Simulation summary

With HISS, we obtain for Li4GeS4 (Pnma) (geometry: r2SCAN) a calculated least direct gap of 4.14 eV. Measurements on it find a band gap of 4.13 eV (orthorhombic). Calculations on CaMgSiO4 olivine with HSE yield a calculated least direct gap of 6.52 eV. Calculations on 1T-TiS2 with r²SCANh yield a calculated least direct gap of 1.13 eV. With DD-RSH-CAM with spin-orbit coupling, we obtain for Sb5O7I (P21/c) (on the r2SCAN+rVV10 structure) a calculated least direct gap of 3.97 eV. Experimentally, Sb5O7I (P21/c) has an optical gap of 3.3 eV (2MC, single crystal, 298 K, optical absorption edge). Calculations on K3B6O10Cl (R3m) with r²SCANh yield a calculated least direct gap of 6.89 eV. Calculations on orthorhombic perovskite SmScO3 with r²SCANh (remark: 4f levels left out) yield a calculated least direct gap of 5.95 eV. In experiments on SmScO3 (Pnma), the band gap is 5.55 eV (film, ellipsometry). Calculations on ThOS (P4/nmm) with HSE06+D3 yield a calculated least direct gap of 1.88 eV. When ThOS (P4/nmm) is measured, the band gap is 2.22 eV (single crystal, single-crystal optical absorption). Calculations on tolbachite (CuCl2) (C2/m) with revPBE yield a calculated least direct gap of 0.77 eV. With BLYP, we obtain for (NH4)6Sb4(SO4)3F12 (P3) (remark: it relaxed far from the starting structure) a calculated least direct gap of 4.20 eV. With G₀W₀@r²SCAN, plus r²SCAN's shift by spin-orbit coupling, we obtain for orthorhombic MoO3 (using the r2SCAN-rVV10 relaxed structure) a calculated least direct gap of 4.61 eV. As measured, MoO3 (orthorhombic alpha-MoO3, Pnma) has a smallest direct gap of 3.2 eV (nanostructure, diffuse reflectance spectroscopy). Calculations on LuCd4O(BO3)3 (Cm) with r²SCAN yield a calculated least direct gap of 2.75 eV. With HSE, we obtain for BaHo2ZnO5 (Pnma) (remark: 4f levels left out) a calculated least direct gap of 4.70 eV. With LAK, we obtain for Cs2Cd3Te4 (Ibam) a calculated least direct gap of 2.12 eV. When it is measured, the band gap is 2.45 eV (single crystal, direct, undoped). With GGA-PBE, we obtain for chalcopyrite AgInS2 (I-42d) a calculated least direct gap of 0.33 eV. Experiment gives it a band gap of 1.9 eV (chalcopyrite, 298 K, low-temperature form). Calculations on pyrope garnet Mg3Al2Si3O12 (geometry: r2SCAN) with r²SCANh yield a calculated least direct gap of 7.00 eV. As measured, Mg3Al2Si3O12 (Ia-3d) has a band gap of 8.7 eV (pyrope, 300 K, normal-incidence specular reflectance). Calculations on jeppeite (K2Ti6O13) (C2/m) with BEEF-vdW yield a calculated least direct gap of 2.88 eV. In experiments on K2Ti6O13 (C2/m), the band gap is 3.5 eV (powder). Calculations on SrHfO3 (Pnma) (on the r2SCAN structure) with DD-RSH-CAM with spin-orbit coupling yield a calculated least direct gap of 7.21 eV. When SrHfO3 (Pnma) is measured, the band gap is 6.1 eV (film, spectroscopic ellipsometry). With B3LYP, we obtain for TiS3 (P21/m) (remark: it relaxed far from the starting structure) a calculated least direct gap of 1.56 eV. In experiments on TiS3 (P21/m), the band gap is 1.3 eV. Calculations on rock-salt NaCl (Fm-3m) (on the r2SCAN structure) with B3LYP yield a calculated least direct gap of 6.87 eV. In the lab, it shows a band gap of 8.97 eV. With HSE, we obtain for La10OSe14 (I41/acd) a calculated least direct gap of 2.33 eV. With r²SCAN, we obtain for alpha-SrSiO3 (C2/c) a calculated least direct gap of 5.41 eV. With HISS, we obtain for 2-MnP4 (P-1) (geometry: r2SCAN) a calculated least direct gap of 2.24 eV. In the lab, MnP4 (monoclinic 8-layer (8L), C2/c) shows a band gap of 0.28 eV (single crystal, thermal gap, twice the resistivity activation energy, resistivity vs temperature). Calculations on Cd4P2I3 (Pbca) with HSE06, corrected for spin-orbit coupling yield a calculated least direct gap of 2.25 eV. With mBJ, we obtain for AuTeI (P21/c) (using the r2SCAN-rVV10 relaxed structure) a calculated least direct gap of 1.16 eV. When AuTeI (P21/c) is measured, the optical gap is 0.9 eV (approximate value, spectral reflectance).